Simulation summary

PBE+rVV10L predicts that ordered W0.5Mo0.5Al5 (P312) (+3.38% shear strain between [11-20] and [1-100]) has a mean density of states in a window of roughly ±0.4 eV centred on EF of 0.188 states/eV per atom.
DFT-LDA predicts that MgAl2SnO6 (R32) (at 8 GPa) has a directional harmonic mean hole mass ⟨1/mh*⟩⁻¹ of 0.716 m_e.
revTPSS gives Ruddlesden-Popper Sr2ZrO4 a theoretical direct gap Eg,dir of 3.400 eV.
DFT-LDA predicts that Ca2TiPbO6 (P4/mmm) has a me* of 0.21 m_e.
PW91+SOC gives ordered Hf0.5Ti0.5N (P4/mmm) a mean density of states in a window of roughly ±0.2 eV centred on EF of 0.399 states/eV per atom and an average Fermi velocity of 7.535 10⁵ m/s.
DFT (PBE) predicts that Ca2SeSO6 (Pmn21) (+2.4% biaxial strain in the (001) plane) has a strain energy of 2.908 meV per atom and an average in-plane normal stress (+ tensile, − compressive) of 1.401 GPa.
PET-OMat-S (machine-learned potential) gives CuRhO2 (I41/amd) a lowest ω_opt(Γ) (< 0 if imaginary) of -25.50 cm-1.
PBE+D3 predicts that CuAu-type LiBi has an average volume per atom of 23.0 Å³/atom.
DFT-LDA gives zinc blende InN (-4.5% biaxial strain in the (001) plane) a strain energy of 30.69 meV per atom and an average in-plane normal stress (+ tensile, − compressive) of -7.517 GPa.
r2SCAN meta-GGA gives W2TiRuO8 (Pm) a mean density of states in a window of roughly ±0.4 eV centred on EF of 0.368 states/eV per atom.
DFT (PBE) predicts that SnGeO4 (P21/c) (+3% biaxial strain in the (001) plane) has a longest center-to-vertex distance in the Sn coordination polyhedron of 2.124 Å and a strain along the (001) plane normal of -1.928 %.
HSE06@PBE predicts that InAlGaN3 (Cm) has a theoretical direct gap Eg,dir of 2.274 eV.
LAK gives Li3WBr6 (Fm-3m) (remark: doubtful: it includes the strain energy of another functional's geometry) an enthalpy of formation of -0.94 eV atom⁻¹.
DFT (PBEsol) gives TiSiO4 (C2) (remark: doubtful) a directional harmonic mean hole mass ⟨1/mh*⟩⁻¹ of 1.520 m_e.
r2SCAN meta-GGA predicts that β-Sn3N4 (P63/m) (-3% uniaxial strain along [0001]) has a theoretical direct gap Eg,dir of 0.560 eV. Experiment gives unstrained Sn3N4 (γ, spinel, Fd-3m) a band gap of 1.55 eV.
DFT (PBE) gives Fe4MnC2As (I4/mcm) a cell length a of 5.580 Å and a c-axis lattice parameter of 10.15 Å.
PW91 gives Fe3Co2Ni7 (P-4m2) a theoretical band-gap energy of 0.00 eV.
DFT-LDA predicts that a sheet of TiVP2S6 (+0.8% biaxial strain in its plane) has a net spin moment of 0.10 μB/atom.
WC predicts that a 2D sheet of TiMo2S4Se2 (on the lattice of TiSn2S4Se2) (remark: doubtful) has an IP of 5.85 eV.
PET-OMat-S (machine-learned potential) gives Ta2MoC3 (P-3m1) an average volume per atom of 11.0 Å³/atom.
PET-OMAD-S (machine-learned potential) gives WN (P63mc) an average volume per atom of 11.5 Å³/atom. Experiment gives WN (P-6m2) a volume of 10.23 Å³/atom (diffraction).
GW (G0W0 from PBE) predicts that zinc blende AlP (-0.8% biaxial strain in the (001) plane) has a theoretical direct gap Eg,dir of 4.038 eV. In experiments on unstrained AlP (F-43m), the smallest direct gap is 3.62 eV (experimental value from Madelung's handbook).
HSE06@PBE gives ordered InAl0.5Ga0.5O3 (R3) (+2% biaxial strain in the (0001) plane, other dimensions held) a theoretical band-gap energy of 3.43 eV.
PBE+D3(BJ) gives MgSn3Zn2O6 (Pm) (-1.5% biaxial strain in the (001) plane, other dimensions held) a strain energy of 3.147 meV per atom and an average in-plane normal stress (+ tensile, − compressive) of -1.978 GPa.
r2SCAN meta-GGA predicts that L12 FeNi3 has a mean density of states in a window of roughly ±0.2 eV centred on EF of 0.568 states/eV per atom, an average Fermi velocity of 4.035 10⁵ m/s, a degree of spin polarisation around EF of -56.09 %, an isotropic shear modulus μ (Hill approximation) of 107.3 GPa, a Hill-averaged Young's modulus of 275.6 GPa and a c11 of 302.8 GPa. When it is measured, the C11 is 250.8 GPa (rectangular parallelepiped resonance).
DFT-LDA gives BiInGa2O6 (R-3) (R-3 order with 100% unlike pairs) a directional harmonic mean hole mass ⟨1/mh*⟩⁻¹ of 2.175 m_e.
DFT-LDA gives CsCl-type CoFe (remark: without LO-TO splitting) a highest-frequency Γ mode without LO–TO splitting of 245 cm-1.
DFT (PBEsol) gives Rb2AgI3 (P-3m1) (remark: without LO-TO splitting) a highest-frequency Γ mode without LO–TO splitting of 110 cm-1.
DFT (PBE) gives W2MoO9 (Cmmm) (+1.6% uniaxial strain along [001]) (remark: doubtful: the gap is so narrow that the bands may be inverted) a directional harmonic mean hole mass ⟨1/mh*⟩⁻¹ of 1.961 m_e.
vdW-DF2 gives MnNiF4 (P4/nbm) a net spin moment of 0.50 μB/atom.
DFT-LDA predicts that NiSi (Pmmn) (+2.4% uniaxial strain along [010]) has a lowest ω_opt(Γ) (< 0 if imaginary) of 188.5 cm-1.
WC predicts that PbSnTe2 (Pmma) (-0.5% biaxial strain in the (001) plane) (remark: doubtful) has a mean density of states in a window of roughly ±0.2 eV centred on EF of 0.102 states/eV per atom.